Q: What does revPBE give for trichromium silicide (Pm-3n, cubic)?
A: The DOS near E_F (about ±0.2 eV) is 0.702 states/eV per atom.

Task: estimate the GGA-PBE result for a sheet of MoNbS4.
Answer: DOS near E_F (about ±0.2 eV) 0.482 states/eV per atom

Task: estimate the r²SCAN result for N4Nb3Ta (R-3m, rhombohedral).
Answer: DOS near E_F (about ±0.2 eV) 0.441 states/eV per atom

Task: estimate the GGA-PBEsol result for NiPt (P-6m2, hexagonal) (+3.6% [0001] uniaxial strain, lateral dimensions fixed).
Answer: DOS near E_F (about ±0.2 eV) 1.836 states/eV per atom, average Fermi velocity 2.452 10⁵ m/s, spin polarization near the Fermi level -77.38 %, maximum spin magnetic moment on a single atom 0.864 μB and uniaxial stress σ (positive in tension) 11.93 GPa
Experimentally, unstrained Ni0.5Pt0.5 (alloy, Fm-3m) has an ordered moment of 0.28 μB (for Ni, magnetic diffuse neutron scattering).

Task: estimate the r²SCAN result for Fe3RhN (Pm-3m) (-0.8% biaxial strain in the (111) plane).
Answer: DOS near E_F (about ±0.2 eV) 0.562 states/eV per atom, spin polarization near the Fermi level -76.15 % and maximum spin magnetic moment on a single atom 2.940 μB

Q: What does GGA-PBEsol give for Pt3Si2Zn3 (Pmmm, orthorhombic)?
A: The DOS near E_F (about ±0.2 eV) is 0.303 states/eV per atom.

Q: What does vdW-DF-cx give for CNNbZr (P4/mmm, tetragonal)?
A: The DOS near E_F (about ±0.2 eV) is 0.362 states/eV per atom and the average Fermi velocity is 7.798 10⁵ m/s.

Task: estimate the GGA-PBEsol result for CoF6K2Mn (P4/mmm, tetragonal) (+1.6% [100] uniaxial strain) (remark: not the ground state).
Answer: DOS near E_F (about ±0.2 eV) 0.551 states/eV per atom, spin polarization near the Fermi level -70.89 %, maximum spin magnetic moment on a single atom 3.973 μB, total energy per atom referenced to zero strain 0.875 meV per atom and uniaxial stress σ (positive in tension) 1.209 GPa

Task: estimate the RPBE result for ReRu (P3m1, trigonal).
Answer: DOS near E_F (about ±0.2 eV) 0.755 states/eV per atom

Task: estimate the GGA-PBE result for NiO (Fm-3m) (remark: doubtful).
Answer: DOS near E_F (about ±0.2 eV) 0.945 states/eV per atom, average Fermi velocity 4.106 10⁵ m/s, arithmetic mean of the Voigt and Reuss shear moduli 49.84 GPa, Young's modulus (Voigt–Reuss–Hill average) 138.5 GPa, c11 295.1 GPa and c12 165.7 GPa
Experimentally, it has a shear modulus of 90.8 GPa (at 298 K, from the elastic constants), a Young's modulus of 231.9 GPa (single crystal, 298 K), a C11 of 271 GPa (298 K, ultrasonic) and a C12 of 125 GPa (298 K, ultrasonic).

Task: estimate the LDA result for Ca2AgAuP2 (P-6m2) (remark: doubtful).
Answer: DOS near E_F (about ±0.2 eV) 0.044 states/eV per atom

Q: What does BLYP give for TaTi2VSi4 (Pmm2) (remark: doubtful: the k-mesh, or the interpolation on it, may be too coarse)?
A: The DOS near E_F (about ±0.2 eV) is 0.595 states/eV per atom.

Q: What does WC give for hcp elemental ruthenium (remark: doubtful)?
A: The DOS near E_F (about ±0.2 eV) is 0.785 states/eV per atom.

Q: What does LDA give for Na3Bi2 (C2/c) (-1.2% uniaxial strain along [100]) (remark: doubtful)?
A: The DOS near E_F (about ±0.2 eV) is 0.273 states/eV per atom.

Task: estimate the optB88-vdW result for ZrNbSi2 (Immm).
Answer: DOS near E_F (about ±0.2 eV) 0.452 states/eV per atom and average Fermi velocity 6.056 10⁵ m/s

Task: estimate the optB88-vdW result for FeNi6Pt (P4/mmm, tetragonal) (+3% [110] uniaxial strain).
Answer: DOS near E_F (about ±0.2 eV) 1.303 states/eV per atom, spin polarization near the Fermi level -64.06 % and maximum spin magnetic moment on a single atom 2.835 μB

Q: What does MS2 give for a sheet of Fe2STe (uniaxial strain ε_yy = +1.2%, y in-plane and ⊥ shortest lattice vector)?
A: The DOS near E_F (about ±0.2 eV) is 0.704 states/eV per atom.

Q: What does GGA-PBEsol give for In2NAs (R3m) (-3% biaxial strain in the (0001) plane)?
A: The DOS near E_F (about ±0.2 eV) is 0.225 states/eV per atom.

Q: What does GGA-PBEsol give for B2 MgAg (Pm-3m)?
A: The DOS near E_F (about ±0.2 eV) is 0.274 states/eV per atom, the average Fermi velocity is 13.28 10⁵ m/s, the arithmetic mean of the Voigt and Reuss shear moduli is 30.53 GPa, the Young's modulus (Voigt–Reuss–Hill average) is 80.47 GPa, the c11 is 89.41 GPa and the c12 is 65.78 GPa.
In experiments on it, the C11 is 83.8 GPa (beta', single crystal, 300 K) and the C12 is 56.35 GPa (single crystal, 300 K, ultrasonic pulse-echo).

Q: What does LDA give for BaHgP2Sr (P3m1, trigonal) (cell parameters taken from BaSrHgAs2) (remark: doubtful)?
A: The DOS near E_F (about ±0.2 eV) is 0.149 states/eV per atom.

Task: estimate the GGA-PBEsol result for CoGe2Pt3Si2 (Pm, monoclinic).
Answer: DOS near E_F (about ±0.2 eV) 0.293 states/eV per atom

Task: estimate the GGA-PBE result for FeMnNi6 (Fm-3m, cubic) (-1.5% biaxial strain parallel to (001)).
Answer: DOS near E_F (about ±0.2 eV) 0.761 states/eV per atom, spin polarization near the Fermi level -31.39 % and maximum spin magnetic moment on a single atom 3.062 μB

Task: estimate the rSCAN result for N3Nb2Ta4 (Cm, monoclinic) (+2% biaxial strain parallel to (001)).
Answer: DOS near E_F (about ±0.2 eV) 0.358 states/eV per atom

Task: estimate the TPSS result for cubic rhenium(VI) oxide (Pm-3m, cubic) (+1.5% biaxial (110) strain at constant perpendicular cell length) (remark: doubtful).
Answer: DOS near E_F (about ±0.2 eV) 0.236 states/eV per atom

Q: What does r²SCAN give for Ge2MoSi2W (Amm2, orthorhombic) (+2% biaxial strain parallel to (001)) (remark: doubtful)?
A: The DOS near E_F (about ±0.2 eV) is 0.092 states/eV per atom.

Q: What does revPBE give for CoNiSi4 (P4/mmm, tetragonal) (under an applied pressure of 3 GPa)?
A: The DOS near E_F (about ±0.2 eV) is 0.180 states/eV per atom.

Q: What does GGA-PBEsol give for Ba2FeNbO6 (P4/mmm) (+1.6% biaxial strain in the (001) plane)?
A: The DOS near E_F (about ±0.2 eV) is 0.270 states/eV per atom, the spin polarization near the Fermi level is -38.64 %, the maximum spin magnetic moment on a single atom is 3.428 μB, the total energy per atom referenced to zero strain is 5.857 meV per atom and the mean in-plane stress σ_∥ (positive = tensile) is 4.556 GPa.

Task: estimate the LAK result for CdHg4Sr2Tl (R-3m, rhombohedral).
Answer: DOS near E_F (about ±0.2 eV) 0.427 states/eV per atom

Task: estimate the vdW-DF-C09 result for HfN5Nb2TaZr (Imm2, orthorhombic).
Answer: DOS near E_F (about ±0.2 eV) 0.369 states/eV per atom

Q: What does LDA give for NbNi2Si4Zr (Pmmm, orthorhombic)?
A: The DOS near E_F (about ±0.2 eV) is 0.881 states/eV per atom.

Task: estimate the GGA-PBEsol result for HfTa2NbC4 (Cmmm) (+3% uniaxial strain along [100], other dimensions held).
Answer: DOS near E_F (about ±0.2 eV) 0.313 states/eV per atom

Q: What does r²SCAN give for Co3Fe2Ni3 (P-4m2, tetragonal) (+2.25% biaxial strain parallel to (001))?
A: The DOS near E_F (about ±0.2 eV) is 0.613 states/eV per atom, the spin polarization near the Fermi level is -59.74 % and the maximum spin magnetic moment on a single atom is 2.994 μB.